Computed values

Ni<sub>4</sub>Co<sub>2</sub>PtMn (Pmm2, no. 25) was studied in r2SCAN meta-GGA, where its net moment equals 1.30 μB/atom.
A two-dimensional crystal of Bi<sub>2</sub>Se<sub>2</sub>Te (isotropic in-plane strain of -2%) was studied in HSE06@PBE, where its electron affinity equals 4.40 eV.
Experimentally, NbLiO3 (R-3c) has a = 5.138, c = 13.499 Å (diffraction). Experimentally, NbLiO3 (R3c) has a density of 4700 kg/m³, or 4.7 g/cm³ (single crystal, trigonal 3m). Within DFT (PBEsol), paraelectric NbLiO<sub>3</sub> is found to have a lattice constant a of 5.183 Å, a lattice constant c of 13.65 Å, a density of 4.638 g/cm³, a mean distance to the nearest neighbour of 1.970 Å, a shortest distance from O to its first shell of neighbours of 1.967 Å and a longest distance from O to its first shell of neighbours of 1.981 Å.
Within PET-OMat-S (machine-learned potential), SnSi7 (Pm) (+1.5% biaxial strain in the (100) plane) is found to have a volume of 22.6 Å³/atom.
ordered Ge<sub>1.5</sub>Si<sub>1.5</sub>N<sub>4</sub> (C2, no. 5) ((010)-plane biaxial strain: +1.5%) was studied in DFT (PBE), where its lattice constant a equals 9.604 Å, its lattice constant b equals 6.603 Å, its lattice constant c equals 6.745 Å, its density equals 4.505 g/cm³, its mean distance to the nearest neighbour equals 1.786 Å and its shortest distance from N to its first shell of neighbours equals 1.751 Å.
Cs4TiGeCl12 (R-3m) was studied in DFT (PBEsol), where its lowest optical phonon at the zone centre (negative if imaginary) equals 27.17 cm⁻¹, its mean electronic relative permittivity equals 3.150 and its long-wavelength refractive index (mean over directions) equals 1.775.
Within DFT-LDA, a two-dimensional crystal of GeSe (isotropic in-plane strain of +1%) is found to have an energy relative to the unstrained cell of 1.826 meV/atom and a mean in-plane stress, positive in tension of 0.714 N/m.
GaAlN2 (P3m1) (+2% biaxial strain in the (0001) plane) was studied in DFT (PBEsol), where its lowest optical phonon at the zone centre (negative if imaginary) equals 184.9 cm⁻¹.
Within DFT-LDA, FeNi (R-3m, no. 166) is found to have a calculated band gap of 0.00 eV.
Al<sub>4</sub>AgPd (P4/mmm, no. 123) was studied in SCAN, where its density of states within about 0.2 eV of the Fermi level equals 0.313 states/eV per atom.
RuIr2NbO8 (Cmmm) was studied in DFT-LDA, where its density of states within about 0.4 eV of the Fermi level equals 0.402 states/eV per atom.
Within DFT (PBEsol), NbTa<sub>6</sub>C<sub>7</sub> (Immm, no. 71) ((001)-plane biaxial strain: +1%) is found to have a calculated band gap of 0.00 eV.